First-principles data

We ran PET-MAD-S 1.6 (machine-learned potential) on half-Heusler MgCuSb (ε_biax = +0.75% in the (001) plane) and found that its volume is 20 Å³ per atom. Measurements on unstrained MgCuSb (F-43m) find a volume of 19.55 Å³/atom (diffraction).
We ran PBE on PbCaZrSnO6 [F-43m] and found that its volume is 14 Å³ per atom.
We ran r2SCAN on Sr2PbHfO6 [Fm-3m] and found that its volume is 14 Å³ per atom.
When PdCuAuSn [Pmm2] (ε_biax = -2.4% in the (100) plane) is calculated with r2SCAN, the volume is 16 Å³ per atom.